{"compound": "BaInSiF", "space_group": "P4/nmm", "method": "HSE06", "heat of formation [eV/atom]": -1.62}
{"compound": "Ca₃MgPNI₂", "space_group": "Pm", "method": "r2SCAN+rVV10", "heat of formation [eV/atom]": -1.47}
{"compound": "MoRu3", "space_group": "Pmm2", "method": "r2SCAN", "cell volume per atom [Å³ per atom]": 14.0}
{"compound": "Ga5Al3Sb4As4", "space_group": "Amm2", "system": "+3% uniaxial strain along [100]", "method": "HSE06", "computed Eg (direct) [eV]": 0.762}
{"compound": "HfNi₂Si₂", "space_group": "Fmmm", "method": "WC", "cell volume per atom [Å³ per atom]": 13.3}
{"compound": "barium yttrium oxide", "space_group": "Cmcm", "method": "HSE06", "theoretical density [g/cm^3]": 5.725, "mean distance to the closest neighbouring atom [angstrom]": 2.307, "a-axis lattice constant [angstrom]": 3.422, "lattice parameter b [angstrom]": 11.29, "c-axis lattice parameter [angstrom]": 11.38, "⟨dNN⟩ (Y site, 6-fold coordination) [angstrom]": 2.311}
{"compound": "BeZn₃Se₃Te", "space_group": "R3m", "method": "r2SCAN", "ε(0)": 9.6}
{"compound": "Li2BaSrP2", "space_group": "P-3m1", "method": "N12", "remark": "without LO-TO splitting", "top zone-centre optical mode [cm^-1]": 398}
{"compound": "W5Au", "space_group": "Cmmm", "method": "MS-PBEl", "DOS within ~0.2 eV of EF [states/eV per atom]": 0.535}
{"compound": "ScAgZnAl", "space_group": "F4̄3m", "method": "LDA", "remark": "doubtful: the average over energy may be far from the value at the Fermi level itself, and can even change the other way", "DOS within ~0.2 eV of EF [states/eV per atom]": 0.296}
{"compound": "FeSi-type cobalt monogermanide", "method": "HSE06", "computed energy gap [eV]": 0.00, "measured": "band gap 0 eV (metallic, no gap)"}
{"compound": "Sc2ZrGaC", "space_group": "P4/mmm", "method": "PBEsol", "DOS within ~0.4 eV of EF [states/eV per atom]": 0.393}
{"compound": "Pt₃Ni₂Au", "space_group": "P4/mmm", "method": "HSE06", "remark": "doubtful", "heat of formation [eV/atom]": -0.24}
{"compound": "HfMo₂Si₆", "space_group": "C222", "method": "r2SCAN", "remark": "doubtful", "EPC constant λ": 0.197, "electron MFP at 300 K [nm]": 10.12}
{"compound": "ST12 germanium", "method": "Tersoff (force field)", "cell volume per atom [Å³ per atom]": 21.8, "measured": "volume 20.45 Å³/atom (diffraction)"}
{"compound": "wurtzite ZnO", "space_group": "P63mc", "system": "+1% uniaxial strain along [1-100]", "method": "PET-OMAD-S+D3(BJ) (machine-learned potential)", "min. optical phonon freq. at Γ (imag. as negative) [cm^-1]": 82.16}